Simulation summary

Compound; Symmetry; Case; Theory; Result; measured
RuBe; P63/mmc; -; DFT (r2SCAN); V/N 11 Å^3/atom; -
BaFe4Sb12; Im-3; -; DFT (r2SCAN); "density 7.63 g cm⁻³; formation energy with respect to competing phases 49 meV/atom; cohesion energy 3.13 eV/atom; DOS(EF) 0.33 per eV per atom"; -
KH3PO4F; P63; -; r²SCAN+rVV10; ΔEf -1.9 eV/atom; -
KPt2ScS6; C2/m; -; DFT (r2SCAN); bulk modulus K 29 GPa; -
Fe2Sn; Fd-3m; -; DFT (PBE); V/N 15 Å^3/atom; Fe2Sn (P63/mmc): volume = 13.45 Å³/atom (diffraction)
CaCu3Ir4O12; Im-3; double counting: following, kelvin: 600; PBEsol+DMFT at 600 K; relative DMFT spectral weight of the magnetic ions at the poorer gap edge (taken as 0 for no gap or a gap set by a wide band) 0.0 %; -
Ac2ZrS5; Pbam; -; DFT (r2SCAN); total magnetic moment per atom 0.0 Bohr magnetons per atom; -
CoF3; I4/m; -; r²SCAN+U; formation energy with respect to competing phases 9 meV/atom; -
MgAl2S4; I-4; -; DFT (PBE); V/N 23 Å^3/atom; MgAl2S4 (Pnma): volume = 19.10 Å³/atom (diffraction)
LaRu2C2; I4/mmm; -; DFT (r2SCAN); calculated bandgap energy 0.0 eV; -
MnTiF6; R-3; -; r²SCAN+U; ΔEf -3.4 eV/atom; -
Lu3ScO6; R-3; -; hybrid DFT (HSE06); V/N 13 Å^3/atom; -
Pd8P; P-62m; -; DFT (PBEsol); V/N 14 Å^3/atom; -
K6AuO2I; Fm-3m; -; hybrid DFT (HSE06); calculated bandgap energy 2.2 eV; -
Tl2Hf3Se4Br6; P-3; -; r²SCAN+rVV10; ΔEf -1.4 eV/atom; -
Lu3Co8Zn; R-3m; -; DFT (r2SCAN); V/N 14 Å^3/atom; -